compound, space group, case, lab value, method, volume per atom [Å³/atom]
CuSn2Sb3, Cm, +1% biaxial strain in the (001) plane, -, PBEsol, 31.4
C6H14O5, C2, at 6 GPa, "C6H14O5 (C2) at ambient pressure: volume 7.92 Å³/atom (296 K, diffraction)", PET-OMat-S+D3(BJ) (machine-learned potential), 6.3
LuGa₂Al₄P₇, Imm2, at 2 GPa, -, r2SCAN, 21.1
ZrTaV₆, Amm2, -, -, HSEsol, 14.7
Sr2CrSbO6, C2/m, spins parallel, -, LDA, 11.9
Pb₂SnS₃, P3̄m1, -, -, PBEsol, 25.0
YPb₃, Pm3̄m, -, volume 28.05 Å³/atom (diffraction), SCAN, 28.0
Ga5As2Sb3, I-4m2, +1.6% uniaxial strain along [110], -, GAM, 29.0
SnGeSi4C4, Cm, -3.6% biaxial strain in the (010) plane, -, PBEsol, 12.4
ZnHg₃Te₄, Amm2, -, -, Stillinger-Weber (force field), 32.3
Mg3N2, P-3m1, -, -, PBEsol, 11.5
C₁₄H₁₂F₁₂I₂N₂, P1̄, at 2 GPa, "C14H12F12I2N2 (P-1) at ambient pressure: volume 12.08 Å³/atom (90 K, diffraction)", HSE06+D3(BJ), 10.5
CsHgTlCl6, P312, +2% uniaxial strain along [11-20], -, HSE06, 35.7
Ge₂Bi₂Te₅, Cm, +0.8% biaxial strain in the (100) plane, -, HSE06, 33.4
Zr₃Bi₂As, Cmcm, -, -, PBEsol, 22.5
Ta₅AgIn₄, P4/mmm, at 16 GPa, -, PBEsol, 17.0
Zr₄Ti₂WBi, Amm2, -, -, r²SCAN+SOC, 20.8
ScNiCr₂O₆, R3, -3.6% uniaxial strain along [11-20], -, PBEsol, 9.7
Ta₃AgAu, Fmm2, I4mm order, -, r2SCAN, 17.5
La₂Y₃LuO₉, P3m1, +0.8% biaxial strain in the (10-10) plane, -, SevenNet-l3i5 (machine-learned potential), 14.7
VIrRhCo, Pmmm, at 2 GPa, -, HSE06, 12.4
Sr₆CTeCl₆, P4/mmm, -, -, PBEsol, 30.4
GaInPAs, I4̄m2, -, -, HSE06, 24.3
MgPb₃TeS₂Se, P1, at 0.5 GPa, -, HSE06, 27.2
La₆BiSbS₆, Cm, -, -, r2SCAN, 33.9
CdHgSi₂P₄, I4̄, -, -, PET-OMat-S (machine-learned potential), 21.7
Ti₂MnIn, P4/mmm, at 2 GPa, -, PBEsol, 15.4
Ge5STe4, C2/m, -, -, r2SCAN, 25.1
Hf5C4O, Immm, -, -, AM05, 12.1
Ca₅P₈, C2/m, +2% biaxial strain in the (001) plane, -, HSE06, 23.2
Mg6Rh2Pt, P-3m1, +2% biaxial strain in the (0001) plane, -, MS0, 17.1
C₁₈H₁₀S₄, P1̄, -, -, HSE06+D3(BJ), 11.8